Crystal & Symmetry & Method & Average volume per atom [Å³/atom] & lab value \\
\hline
half-Heusler ScPdSb & F-43m & optB86b-vdW & 21.1 & - \\
MoO3 & Pbcm & r2SCAN+U & 13.4 & MoO3 (Pnma): volume 12.69 Å³/atom (diffraction) \\
Sc2PdGa8 & P4/mmm & r2SCAN & 17.1 & - \\
NiCmO3 & Pnma & r2SCAN & 11.0 & - \\
SrHfV2MoO11 & Cc & r2SCAN & 14.8 & - \\
Li2BaMg4 & I4/mmm & r2SCAN & 27.7 & - \\
DyInI3Br & P-1 & r2SCAN+rVV10 & 39.9 & - \\
Si3O6At & C2/m & r2SCAN+rVV10 & 19.5 & - \\
Ni3SeS2 & Imm2 & r2SCAN & 16.7 & - \\
SrCa2PbTe4 & P4/mmm & r2SCAN+rVV10 & 34.0 & - \\
Li6Zn5Mo11N22 & P3m1 & r2SCAN+rVV10 & 9.9 & - \\
ScRu4Ga4 & I4/mmm & r2SCAN & 15.5 & - \\
ScW2B4 & Immm & r2SCAN & 10.0 & - \\
Mn6Ti5Ge7O30 & P-1 & r2SCAN+U & 12.0 & - \\
Os5Al3 & P4/mmm & r2SCAN & 13.6 & - \\
CoNi3H6 & P1 & r2SCAN & 6.3 & - \\
Li2Ni19Si6O32 & C2/m & r2SCAN & 9.1 & - \\
Ga2GeSe & I-42d & HSEsol & 23.2 & - \\
MnSc2Se2S2 & Cm & HSE06 & 21.8 & - \\
Mn4GaS5 & I4/m & r2SCAN & 17.4 & - \\
Zr2MoN2 & P4/nmm & r2SCAN & 12.8 & - \\
La3AlPo6 & Cmc21 & r2SCAN & 39.2 & - \\
(NO)(PF6) & R3 & r2SCAN+rVV10 & 11.5 & - \\
TmS & Fm-3m & r2SCAN & 19.7 & - \\